Simulation summary

compound, symmetry, expt., theory, mean atomic volume [Å3/atom]
LiAmF4, I41/a, -, DFT (r2SCAN), 13
GaNi6Sc2, "C2/m, No. 12", -, DFT (r2SCAN), 13
ZnMo2O7, P21, -, DFT (r2SCAN), 15
PtCu2Zn, Pmmn, -, DFT (r2SCAN), 13
Pd5RhHf2, "Pbam, No. 55", -, DFT (r2SCAN), 16
AlZr4C2Se, "P-6m2, No. 187", -, DFT (r2SCAN), 17
PaHgTl2Br6, "P1, No. 1", -, r2SCAN+rVV10, 36
Rb2Na2PaSe4, C2/m, -, r2SCAN+rVV10, 30
GaY4N3, "P63/mmc, No. 194", -, DFT (r2SCAN), 17
HfSr3Ge2O9, "P-3m1, No. 164", -, DFT (r2SCAN), 12
MgCeRbBr6, "P-31c, No. 163", -, r2SCAN+U, 38
NbSi, "Cmcm, No. 63", -, DFT (r2SCAN), 15
NH4HF2, "Pmna, No. 53", volume 7.87 Å³/atom (diffraction), r2SCAN+rVV10, 7
EuRbSb, "P4/nmm, No. 129", -, r2SCAN+rVV10, 43
Cd2LuSbO6, "R3, No. 146", -, DFT (r2SCAN), 13
IrRhP, "F-43m, No. 216", -, DFT (r2SCAN), 14
CuTe2I, "P21/c, No. 14", volume 30.99 Å³/atom (diffraction), r2SCAN+rVV10, 31
C10H10Cl4I2N2O2U, "C2/m, No. 12", "volume 15.22 Å³/atom (293 K, diffraction)", r2SCAN+rVV10, 15
Sn3SrCs4Te9, "R3, No. 146", -, r2SCAN+rVV10, 42
La3AgAl3Ge2, P-62m, -, DFT (r2SCAN), 23
GaAuBa2, "R3m, No. 160", -, r2SCAN+rVV10, 40
CuNi2B2, "P4/mbm, No. 127", -, DFT (r2SCAN), 8
PdCoSb6, "C2/m, No. 12", -, r2SCAN+rVV10, 25
CaFe4Sn6, I-42m, -, DFT (r2SCAN), 20